Bi2MnTe4 (R-3m)
functional: optB88-vdW, Reuss's bound, as under hydrostatic pressure
compression modulus: 31 GPa

AlNb2C MAX phase (#194)
functional: rVV10
remark: without LO-TO splitting
highest Γ-point phonon frequency: 612 1/cm

ScAu2 (I4/mmm)
functional: HSE06+D3
E_form: -0.90 eV/atom
experimental value: formation enthalpy = -250.2 kJ/mol (high-temperature direct synthesis calorimetry)

EuZnGeS4 (Fddd)
functional: PBE+D3
E_form: -1.01 eV/atom

red bronze KMo3O9 (C2/m), on the r2SCAN+U structure
functional: r2SCAN with its own U and V
Mo spin moment: 0.22 μB

Heusler Ni2MnSn (Fm-3m)
functional: LAK
E_form: -0.13 eV/atom
experimental value: formation enthalpy = -119 kJ/mol (give or take 0.03, by high-temperature direct reaction calorimetry)

SnCs2P2Se6 (#14)
functional: optB86b-vdW
calculated energy band gap: 1.60 eV
experimental value: band gap = 2.06 eV (monoclinic)

Ba3Ta2Se9 (P21/c)
functional: HSE06, corrected for spin-orbit coupling
calculated energy band gap: 1.87 eV
experimental value: band gap = 1.6 eV (monoclinic Ba3TM2Se9 type, powder, 298 K, UV-vis diffuse reflectance)

D019 Mg0.75Cd0.25
functional: rVV10
average volume per atom: 21.8 Å³/atom

wurtz-stannite MgCu2SiS4
functional: RPBE
calculated energy band gap: 1.57 eV
experimental value: band gap = 3.2 eV (powder, UV/Vis/NIR diffuse reflectance)

inverse spinel Fe2CuO4 (#74), r2SCAN-optimized structure
functional: DFT-HSE06
remark: on the structure from r²SCAN
clamped-ion dielectric permittivity ε(∞): 5.46

Zn2GeO4 (R-3), on the r2SCAN structure
functional: B3LYP
calculated E_g^dir: 4.33 eV
experimental value: band gap = 4.68 eV

chalcocyanite (CuSO4), r2SCAN+D3 geometry
functional: DFT-HSE06
remark: on the structure from r²SCAN+D3
clamped-ion dielectric permittivity ε(∞): 3.02

Tl3AsSe3 (R3m)
functional: r2SCAN0
G_iso: 5.97 GPa
polycrystalline Young's modulus E: 16.1 GPa
Poisson coefficient ν in the isotropic approximation: 0.350
C11: 26.4 GPa
C12: 13.4 GPa
C13: 14.6 GPa
experimental value: C11 = 33.9 GPa (acoustic velocity)

B33 PtHf (#63)
functional: OFR2
a-axis lattice constant: 3.376 Å
cell length b: 10.245 Å
c lattice constant: 4.242 Å

modified-fluorite RuO2
functional: r2SCANh
calculated energy band gap: 0.57 eV
experimental value: RuO2 (P42/mnm): band gap = 0 eV (a metal, no gap)